HfZr₂Co₃Zn₃In₃ (space group Imm2) by hybrid DFT (HSE06) → theoretical minimum direct band gap 0.364 eV
silica (SiO₂) (space group R32), P = 5 GPa by DFT-PBEsol (remark: without LO-TO splitting) → highest optical phonon frequency at Γ 1177 1/cm [measured: SiO2 (P42/mnm) at ambient pressure: highest zone-centre phonon 966.2 cm⁻¹ (Raman)]
Zr₆AlGa₂N₃ (space group C2/m) by MACE-MPA-0 (machine-learned potential) → atomic volume 16.3 Å³ per atom
PdNiCuSi (space group I4̄m2) by DFT (LDA) → formation energy -0.40 eV/atom
Ru₃PtNi₂ (space group P3m1) by vdW-DF → atomic volume 13.9 Å³ per atom
BaBi2O6 (space group P-31m) by PET-OMat-S (machine-learned potential) → atomic volume 18.3 Å³ per atom
CrAu₅ (space group P4/mmm) by DFT-PBEsol (remark: not the ground state) → DOS near E_F (about ±0.2 eV) 0.638 states/eV per atom, DOS spin polarization near E_F 43.15 %, isotropic shear modulus μ (Hill approximation) 30.68 GPa, VRH Young's modulus 86.46 GPa, elastic stiffness c11 192.3 GPa, elastic stiffness c12 131.4 GPa
Hg₄SeTe₃ (space group Pm) by DFT (r2SCAN) → average of the 4 shortest interatomic distances from the Hg site 2.808 angstrom
Al₂B₃N₅ (space group I4̄m2), biaxial ε_∥ = +2%, (100) plane by hybrid DFT (HSE06) → theoretical minimum direct band gap 4.511 eV, total energy per atom referenced to zero strain 13.88 meV per atom, half-trace of the in-plane stress tensor (compression negative) 14.66 GPa
Zn₄Te₃Se (space group Cm) by DFT-PBEsol → m_h* (harmonic average over directions) 0.306 mₑ, isotropic shear modulus μ (Hill approximation) 8.23 GPa, VRH Young's modulus 22.44 GPa, maximum phonon frequency at Γ (simulation cell) 232.7 1/cm, energy relative to the composition-weighted average of ZnSe and ZnTe in their I4/m forms 11.26 meV per atom, Poisson's ratio from the Hill-averaged bulk and shear moduli 0.362
CH4 (space group C2/c), at 8 GPa by r2SCAN+D3(BJ) → wavenumber of the lowest-lying optical phonon at the Brillouin zone centre (negative if imaginary) 155.5 1/cm
Ga₂AlAs₃ (space group P3m1), biaxial ε_∥ = +1.2%, (0001) plane by hybrid DFT (HSE06) → theoretical minimum direct band gap 1.310 eV, total energy per atom referenced to zero strain 3.508 meV per atom, half-trace of the in-plane stress tensor (compression negative) 1.999 GPa
SrAgAl₂Si (space group Imm2) by r2SCAN+D3(BJ)-ATM → atomic volume 20.5 Å³ per atom
HgB2C8N8 (space group P-3m1) by PBEsol+D3(BJ) → atomic volume 16.2 Å³ per atom
Al3PAs2 (space group Imm2), at 2 GPa by PET-OMat-S (machine-learned potential) → atomic volume 22.0 Å³ per atom
CdHgO₂ (space group P4/mmm) by DFT (r2SCAN) → DOS near E_F (about ±0.4 eV) 0.178 states/eV per atom, maximum phonon frequency at Γ (simulation cell) 365.0 1/cm, energy relative to the composition-weighted average of CdO and HgO in their Fm3̄m forms 9.777 meV per atom
CaReF₆ (space group R3̄), biaxial ε_∥ = -2%, (112̄0) plane by HSEsol → magnetic moment per atom 0.38 μB per atom
La₂YGa (space group P4/mmm), keeping the La₂YSn lattice by DFT (LDA) → average Fermi velocity 2.618 10⁵ m/s
SrMn₂Sb₂ (space group P3̄m1) by hybrid DFT (HSE06) (remark: not the ground state; doubtful: it relaxed to a cell whose proportions differ from the given one's by over 8%) → largest local magnetic moment (spin contribution) 4.694 μB
Sc₂InAl₃Sb₆ (space group Pm) by PET-OMat-S (machine-learned potential) → isotropic shear modulus μ (Hill approximation) 18.96 GPa, VRH Young's modulus 50.20 GPa, Poisson's ratio from the Hill-averaged bulk and shear moduli 0.323, polycrystalline longitudinal sound velocity 3.660 km/s, polycrystalline transverse sound velocity 1.870 km/s, θ_D from the mean sound velocity 210.7 K
hexabromodisilane (SiBr₃) (space group R3̄), P = 4 GPa by rVV10 → wavenumber of the lowest-lying optical phonon at the Brillouin zone centre (negative if imaginary) 44.70 1/cm
Sc₃GaAlN₅ (space group I4mm), keeping the Sc₃InAlN₅ lattice by hybrid DFT (HSE06) → theoretical minimum direct band gap 1.529 eV
CdAgPO₄ (space group I4̄) by MACE-MPA-0 (machine-learned potential) → atomic volume 16.7 Å³ per atom
BeTe (space group F-43m), +2.25% shear strain between [110] and [001] by DFT (r2SCAN) → mean distance to the closest neighbouring atom 2.438 angstrom, minimum first-shell coordination distance d_min of Te 2.438 angstrom, first-shell Te bond distance (max.) 2.467 angstrom
rubidium cadmium chloride (RbCdCl₃) (space group P6₃/mmc), +1.5% biaxial (101̄0) strain at constant perpendicular cell length by r2SCAN+D3(BJ)-ATM+SOC → total energy per atom referenced to zero strain 1.753 meV per atom, half-trace of the in-plane stress tensor (compression negative) 0.632 GPa
perovskite potassium zinc fluoride (space group Pm3̄m), biaxial ε_∥ = -1.5%, (001) plane by hybrid DFT (HSE06) → theoretical minimum direct band gap 8.181 eV
InB₃Sb₂As₂ (space group Amm2), biaxial ε_∥ = -4.5%, (001) plane by MACE-MPA-0 (machine-learned potential) → atomic volume 18.8 Å³ per atom
ZrVAs (space group Fmmm) by DFT (r2SCAN) → DOS near E_F (about ±0.4 eV) 0.548 states/eV per atom, maximum phonon frequency at Γ (simulation cell) 307.9 1/cm
Ti₂VSi₂ (space group P4/mbm), -0.5% uniaxial strain parallel to [110] by DFT (r2SCAN) → unit-cell edge length a 6.432 angstrom, c-axis lattice parameter 3.480 angstrom, mass density 4.678 g/cm^3, mean distance to the closest neighbouring atom 2.449 angstrom, minimum first-shell coordination distance d_min of Ti 2.502 angstrom, first-shell Ti bond distance (max.) 2.623 angstrom
CdZn₂O₃ (space group P3m1) by DFT (r2SCAN) → wavenumber of the lowest-lying optical phonon at the Brillouin zone centre (negative if imaginary) 28.27 1/cm, Tr(κ_L)/3 at 300 K 10.31 W/(m K), lattice thermal conductivity perpendicular to the c axis at 300 K 13.01 W/(m K), mean κ_lat of the monoisotopic crystal at T = 300 K 10.83 W/(m K)
yttrium oxyorthogermanate (Y₂GeO₅) (space group Cmc2₁), biaxial ε_∥ = +2%, (001) plane by DFT-PBEsol → static dielectric constant ε_0 15.2
SrCaHf₂N₄ (space group P4mm) by hybrid DFT (HSE06) → theoretical minimum direct band gap 2.680 eV